Computed values

Crystal & Symmetry & Case & Functional & Remark & Result & lab value \\
\hline
tungsten molybdenum telluride WMo$_3$Te$_8$ & Imm2 & -3.6% equibiaxial strain in (001) & rev-vdW-DF2 & - & longest distance from W to its first shell of neighbours 2.737 Å; strain normal to the (001) plane 1.368 % & - \\
MoTiLi2O6 & P4/mmm & at 20 GPa & vdW-DF & - & volume 10.7 Å³/atom & - \\
mercury cadmium selenide HgCdSe$_2$ & P3m1 & [1-100]–[0001] shear strain: +3% & DFT-PBEsol & - & energy relative to the unstrained cell 0.934 meV/atom; shear stress 0.349 GPa & - \\
lanthanum yttrium titanium oxide LaYTi$_2$O$_6$ & Pm & - & DFT-PBE & - & volume 13.2 Å³/atom & - \\
bcc Si & Im-3m & - & PET-OMAD-S (machine-learned potential) & doubtful: it includes the strain energy of another functional's geometry & energy relative to the Pm-3m structure 138.6 meV/atom & - \\
Ti$_2$Pt$_2$SSe$_7$ & P3m1 & [1-100]–[11-20] shear strain: +3.6% & PBE+D3(BJ) & - & mean distance to the nearest neighbour 2.504 Å; shortest distance from S to its first shell of neighbours 2.439 Å; longest distance from S to its first shell of neighbours 2.466 Å & - \\
strontium iron platinum oxide Sr$_2$FePtO$_6$ & P4/mmm & - & LAK & doubtful: it includes the strain energy of another functional's geometry & formation energy -1.98 eV/atom & - \\
barium zirconium titanium oxide Ba$_3$ZrTi$_2$O$_9$ & Pmm2 & [001] axis strained uniaxially by -2% & DFT (r2SCAN) & - & volume 13.5 Å³/atom & - \\
MgZnO2 & Cm & - & DFT-PBEsol & doubtful & hole mass (harmonic mean over directions) 0.908 m_e & - \\
NbSTe & F-43m & - & HSE06+D3(BJ) & - & calculated band gap 0.00 eV & - \\
tantalum molybdenum nitride TaMoN & P4/nmm & -2.25% equibiaxial strain in (110) & DFT (LDA) & - & density of states within about 0.2 eV of the Fermi level 0.256 states/eV per atom & - \\
Co & Im-3m & - & DFT-PBE & - & density of states within about 0.2 eV of the Fermi level 1.402 states/eV per atom; mean Fermi velocity 3.477 10⁵ m/s; spin polarisation near the Fermi level -79.35 %; largest spin moment on one atom 1.814 μB & Co (Im-3m): ordered moment 1.7 μB (film, for Co) \\
intermetallic MnCoPdPt & Pmm2 & - & DFT-PBEsol & not the ground state & density of states within about 0.2 eV of the Fermi level 0.871 states/eV per atom; mean Fermi velocity 2.906 10⁵ m/s; spin polarisation near the Fermi level -43.81 %; largest spin moment on one atom 3.575 μB & - \\
indium gallium aluminum selenide In$_2$GaAlSe$_6$ & Cm & - & DFT-PBEsol & - & calculated band gap 0.60 eV & - \\
vanadium iridium silicide V$_4$Ir$_7$Si$_6$ & Im-3m & - & DFT-PBE & - & largest spin moment on one atom 1.370 μB & - \\
intermetallic Nb$_6$CoCu & Pm-3 & [001] axis strained uniaxially by -0.8% & DFT-PBEsol & - & calculated band gap 0.00 eV & - \\
alpha-GeTe & R3m & - & PW91 & - & hole mass (harmonic mean over directions) 0.202 m_e; shear modulus (Hill average) 23.76 GPa; Young's modulus (Hill average) 57.59 GPa; elastic constant C11 87.93 GPa; elastic constant C12 18.19 GPa & hole mass 0.3 m_e (2e+20 carriers per cm³, density-of-states), shear modulus 23.4 GPa (ultrasonic pulse-echo time of flight), Young's modulus 50.9 GPa (resonant ultrasound spectroscopy at room temperature) \\
intermetallic NiCuAl & Fmmm & - & DFT-PBEsol & - & volume 12.6 Å³/atom & - \\
vacancy-ordered double perovskite cesium hexachloroplatinate & - & +1.5% biaxial strain parallel to (001), zero out-of-plane strain & DFT-PBEsol & - & lowest optical phonon at the zone centre (negative if imaginary) 45.22 cm⁻¹; mean electronic relative permittivity 3.150; long-wavelength refractive index (mean over directions) 1.775 & unstrained Cs2PtCl6 (cubic I1_1, Fm-3m): refractive index 1.757 (at 589 nm) \\
intermetallic IrCu & P4/mmm & - & DFT-PBE & doubtful: it includes the strain energy of another functional's geometry & formation energy 0.30 eV/atom & - \\
zirconium titanium hydride ZrTiH$_2$ & Pmmm & - & DFT-PBE & - & formation energy -0.37 eV/atom & - \\
lead calcium oxide PbCa$_3$O$_4$ & C2/m & - & PBE+D3(BJ) & doubtful & hole mass (harmonic mean over directions) 4.735 m_e & - \\
intermetallic La$_3$ScIn$_4$ & I4mm & - & SevenNet-0 (machine-learned potential) & - & elastic constant C44 10.23 GPa & - \\
intermetallic FeCoNi & P3m1 & [0001] axis strained uniaxially by -1% & MEAM (force field) & - & volume 11.3 Å³/atom & - \\
tin bismuth indium telluride SnBiInTe$_4$ & R3m & - & rev-vdW-DF2 & - & volume 32.7 Å³/atom & - \\
Y2Sc3Al2InN8 & Pmm2 & - & DFT-PBE & - & hole mass (harmonic mean over directions) 0.436 m_e & - \\
indium & P6$_3$/mmc & - & DFT-PBEsol & - & volume 25.3 Å³/atom & In (I4/mmm): volume 26.02 Å³/atom (diffraction) \\
W7Re & P-4m2 & - & PBEsol+SOC & doubtful: it includes the strain energy of another functional's geometry & formation energy 0.10 eV/atom & - \\
aluminum arsenide & - & - & GW (G₀W₀@LDA) & - & calculated band gap 1.95 eV & band gap 2.15 eV (zincblende, 300 K, indirect, excitonic gap, photoluminescence) \\
strontium tin titanium oxide Sr$_2$SnTiO$_6$ & P4/mmm & - & revTPSS & doubtful & electron effective mass 0.66 m_e & - \\
intermetallic CoNi$_2$CuAl$_4$ & Pmmm & [001] axis strained uniaxially by +0.75% & DFT-PBEsol & - & lattice constant a 2.855 Å; lattice constant b 5.726 Å; lattice constant c 5.826 Å; density 6.064 g/cm³; mean distance to the nearest neighbour 2.475 Å; shortest distance from Co to its first shell of neighbours 2.475 Å & - \\
tantalum platinum silicide TaPtSi$_2$ & P4/mmm & - & DFT-PBEsol & - & density of states within about 0.2 eV of the Fermi level 0.499 states/eV per atom; mean Fermi velocity 5.438 10⁵ m/s & - \\